DFT results

crystal	symmetry	case	measured	theory	mean atomic volume [A^3/atom]
orthorhombic CsPbBr3	Pnma	-0.8% uniaxial strain along [001]	unstrained CsPbBr3 (Pnma): volume 39.66 Å³/atom (293 K, diffraction)	r²SCAN	38